Computed values

Q: What does r2SCAN give for CNb2Si [No. 59] (at 12 GPa)?
A: The density of states within about 0.2 eV of the Fermi energy is 0.486 states/eV per atom.

Task: estimate the PBEsol result for GaP [P63/mmc].
Answer: density of states within about 0.2 eV of the Fermi energy 0.351 states/eV per atom

Q: What does PBE give for In [I4/mmm]?
A: The density of states within about 0.2 eV of the Fermi energy is 0.454 states/eV per atom, the average band velocity magnitude at E_F is 14.52 10⁵ m/s, the single-crystal elastic constant C11 is 42.39 GPa, the single-crystal elastic constant C12 is 31.51 GPa, the single-crystal elastic constant C13 is 34.23 GPa and the single-crystal elastic constant C33 is 40.23 GPa.
Experimentally, it has a C11 of 44.5 GPa (single crystal, 293 K), a C12 of 40.06 GPa (bct, single crystal, 300 K), a C13 of 40.5 GPa (single crystal, 293 K) and a C33 of 45.3 GPa (bct, single crystal, 300 K).

Q: What does revPBE give for CoNiPt2Si4 [No. 6]?
A: The density of states within about 0.2 eV of the Fermi energy is 0.255 states/eV per atom.

Task: estimate the PBEsol result for Mn3SeTe2 [No. 164].
Answer: density of states within about 0.2 eV of the Fermi energy 0.715 states/eV per atom, electron spin polarization in an energy window around E_F -39.39 % and maximum local spin moment 3.942 Bohr magnetons

Task: estimate the r2SCAN result for cubic perovskite CaNbO3.
Answer: density of states within about 0.2 eV of the Fermi energy 0.239 states/eV per atom, isotropic shear modulus μ (Hill approximation) 69.63 GPa, Hill-averaged Young's modulus 186.5 GPa, single-crystal elastic constant C11 385.1 GPa, single-crystal elastic constant C12 97.95 GPa and single-crystal elastic constant C44 40.91 GPa

Task: estimate the PW91 result for NiAs-type NiTe [P63/mmc].
Answer: density of states within about 0.2 eV of the Fermi energy 0.633 states/eV per atom and average band velocity magnitude at E_F 4.743 10⁵ m/s

Task: estimate the LDA result for SiGa [I-4m2].
Answer: density of states within about 0.2 eV of the Fermi energy 0.422 states/eV per atom and average band velocity magnitude at E_F 11.73 10⁵ m/s

Q: What does rev-vdW-DF2 give for MoSi6W2 [No. 12] (ε_biax = -1% in the (010) plane)?
A: The density of states within about 0.2 eV of the Fermi energy is 0.082 states/eV per atom.

Q: What does LDA give for N2NbTi [No. 187] (+3% [0001] uniaxial strain)?
A: The density of states within about 0.2 eV of the Fermi energy is 0.430 states/eV per atom and the average band velocity magnitude at E_F is 3.653 10⁵ m/s.

Q: What does LAK give for AuBiTe2 [No. 156]?
A: The density of states within about 0.2 eV of the Fermi energy is 0.242 states/eV per atom and the average band velocity magnitude at E_F is 4.575 10⁵ m/s.

Q: What does PBE give for GaMn3 [No. 6] ((001) biaxial strain, ε_∥ = +1.5%, ε_⊥ = 0)?
A: The density of states within about 0.2 eV of the Fermi energy is 0.832 states/eV per atom and the maximum local spin moment is 2.465 Bohr magnetons.
Measurements on unstrained GaMn3 (I4/mmm) find an ordered moment of 2 μB (powder, for Mn, neutron diffraction).

Q: What does PBE give for AgNiSn2 [No. 164]?
A: The density of states within about 0.2 eV of the Fermi energy is 0.447 states/eV per atom and the average band velocity magnitude at E_F is 7.532 10⁵ m/s.

Q: What does PBE+D3(BJ) give for ReSSe [P-6m2] (on the lattice of WSSe)?
A: The density of states within about 0.2 eV of the Fermi energy is 0.839 states/eV per atom, the electron spin polarization in an energy window around E_F is 14.72 % and the maximum local spin moment is 0.396 Bohr magnetons.

Q: What does PBEsol give for AuITe2 [No. 51] (+1.5% shear deformation between [010] and [100]) (remark: doubtful)?
A: The density of states within about 0.2 eV of the Fermi energy is 0.115 states/eV per atom.

Task: estimate the RPBE result for hexagonal niobium diboride.
Answer: density of states within about 0.2 eV of the Fermi energy 0.343 states/eV per atom and average band velocity magnitude at E_F 8.134 10⁵ m/s

Q: What does PBE give for CuPRh [No. 189] (fixed CuCoP cell)?
A: The density of states within about 0.2 eV of the Fermi energy is 0.459 states/eV per atom.

Task: estimate the revPBE result for Cu2Pt [No. 164] ((0001) biaxial strain, ε_∥ = +1.5%, ε_⊥ = 0).
Answer: density of states within about 0.2 eV of the Fermi energy 0.400 states/eV per atom, average band velocity magnitude at E_F 7.673 10⁵ m/s, strain energy E_s 7.062 meV/atom and mean in-plane normal stress in the tension-positive convention 5.299 GPa

Q: What does r2SCAN give for FeCo2Ni [Cmmm]?
A: The density of states within about 0.2 eV of the Fermi energy is 0.784 states/eV per atom, the average band velocity magnitude at E_F is 3.411 10⁵ m/s, the electron spin polarization in an energy window around E_F is -68.37 % and the maximum local spin moment is 2.873 Bohr magnetons.

Q: What does LDA give for CoRuSi4 [No. 123] (at 8 GPa)?
A: The density of states within about 0.2 eV of the Fermi energy is 0.376 states/eV per atom.

Task: estimate the RPBE result for NbW [No. 221].
Answer: density of states within about 0.2 eV of the Fermi energy 0.613 states/eV per atom

Task: estimate the revTPSS result for Fe2Ni3Pt3 [No. 99] (-1% [001] uniaxial strain).
Answer: density of states within about 0.2 eV of the Fermi energy 0.811 states/eV per atom, electron spin polarization in an energy window around E_F -51.97 % and maximum local spin moment 3.096 Bohr magnetons

Q: What does PBE give for FeMnTa2 [No. 123]?
A: The density of states within about 0.2 eV of the Fermi energy is 0.635 states/eV per atom, the average band velocity magnitude at E_F is 3.700 10⁵ m/s, the electron spin polarization in an energy window around E_F is 56.38 % and the maximum local spin moment is 0.922 Bohr magnetons.

Task: estimate the PBEsol result for ClCuMgP [No. 25] (-1.5% [100] uniaxial strain).
Answer: density of states within about 0.2 eV of the Fermi energy 0.244 states/eV per atom and average band velocity magnitude at E_F 4.840 10⁵ m/s

Q: What does PBE give for SnSiGe2 [R-3m]?
A: The density of states within about 0.2 eV of the Fermi energy is 0.198 states/eV per atom.

Q: What does LDA give for WC-type tantalum carbide?
A: The density of states within about 0.2 eV of the Fermi energy is 0.779 states/eV per atom, the average band velocity magnitude at E_F is 3.868 10⁵ m/s, the isotropic shear modulus μ (Hill approximation) is 150.8 GPa, the Hill-averaged Young's modulus is 391.5 GPa and the total energy with respect to the P-62m structure is -114.8 meV/atom.
In the lab, TaC (B1, Fm-3m) shows a shear modulus of 220 GPa (300 K). In the lab, TaC (Fm-3m) shows a Young's modulus of 560 GPa.

Q: What does LDA give for CuNiRh [No. 107] (ε_biax = +1% in the (001) plane)?
A: The density of states within about 0.2 eV of the Fermi energy is 1.634 states/eV per atom, the average band velocity magnitude at E_F is 2.256 10⁵ m/s, the electron spin polarization in an energy window around E_F is -18.52 % and the maximum local spin moment is 0.433 Bohr magnetons.

Q: What does r2SCAN give for HfNb3Si4 [No. 6]?
A: The density of states within about 0.2 eV of the Fermi energy is 0.487 states/eV per atom.

Task: estimate the SCAN result for FeMn3Si4 [No. 146] (+2% [0001] uniaxial strain).
Answer: density of states within about 0.2 eV of the Fermi energy 0.347 states/eV per atom, electron spin polarization in an energy window around E_F -63.38 % and maximum local spin moment 2.077 Bohr magnetons

Q: What does PBE give for half-Heusler MnPtSn [No. 216]?
A: The density of states within about 0.2 eV of the Fermi energy is 0.645 states/eV per atom, the average band velocity magnitude at E_F is 5.168 10⁵ m/s, the electron spin polarization in an energy window around E_F is -25.30 % and the maximum local spin moment is 3.733 Bohr magnetons.
Measurements on it find an ordered moment of 3.52 μB (cubic half-Heusler, for Mn, 2 K, powder neutron diffraction).

Q: What does r2SCAN+D3(BJ) give for AlLaPb [No. 109]?
A: The density of states within about 0.2 eV of the Fermi energy is 0.346 states/eV per atom.

Q: What does PBE give for L12 GeNi3 (at 2 GPa) (remark: doubtful)?
A: The density of states within about 0.2 eV of the Fermi energy is 0.475 states/eV per atom.